DFT results

Task: estimate the PBEsol+U result for Ca2MnWO6 [P21/c].
Answer: max. atomic spin moment m_s 4.452 μB
In the lab, it shows an ordered moment of 4.91 μB (for Mn, 1.9 K, neutron powder diffraction).

Task: estimate the MACE-MPA-0 (machine-learned potential) result for Mg₂O₄Ti [I4/mmm, tetragonal].
Answer: formation enthalpy -2.65 eV/atom
In experiments on Mg2O4Ti (Fd-3m), the formation enthalpy is -2164 kJ/mol (298 K).

Q: What does DFT-LDA give for B₄Fe₂Mo [Immm, orthorhombic]?
A: The V/N is 8.0 Å³ per atom.
Measurements on it find a volume of 8.47 Å³/atom (diffraction).

Q: What does r²SCAN+D3(BJ) give for BrRhTe [C2/m, monoclinic]?
A: The m_h* (harmonic average over directions) is 0.973 m_0.

Q: What does mBEEF give for CdF₄Pb [P4/mmm, tetragonal] (under 5 GPa)?
A: The computed minimum direct band gap is 4.373 eV.

Q: What does DFT (PBEsol) give for Bi₃In₃Pd [I4mm, tetragonal] (remark: doubtful)?
A: The DOS within ~0.2 eV of E_F is 0.470 states/eV per atom.

Task: estimate the DFT (PBEsol) result for Cl₆Cs₂RhTl [Fm3̄m, cubic].
Answer: formation enthalpy -1.34 eV/atom

Task: estimate the hybrid DFT (HSE06) result for CoRu₃Sc₂ [R3̄m, rhombohedral] (under uniaxial strain of +2% in the [0001] direction).
Answer: magnetization M 0.11 Bohr magnetons per atom

Task: estimate the HSE06+D3 result for Ga2TeSe4 [C2/m].
Answer: electron band mass 0.37 m_0

Q: What does DFT (r2SCAN) give for CuInSe₂ [R3̄m, rhombohedral] (+1.5% isotropic strain within the (0001) plane)?
A: The strain perpendicular to the (0001) plane is -1.274 %.

Q: What does MACE-MPA-0 (machine-learned potential) give for Ti2AlN [P63/mmc] (+1.5% biaxial strain in the (11-20) plane)?
A: The V/N is 13.5 Å³ per atom.

Q: What does DFT (r2SCAN) give for TaTi3SiC2 [Cmcm]?
A: The formation enthalpy is -0.89 eV/atom.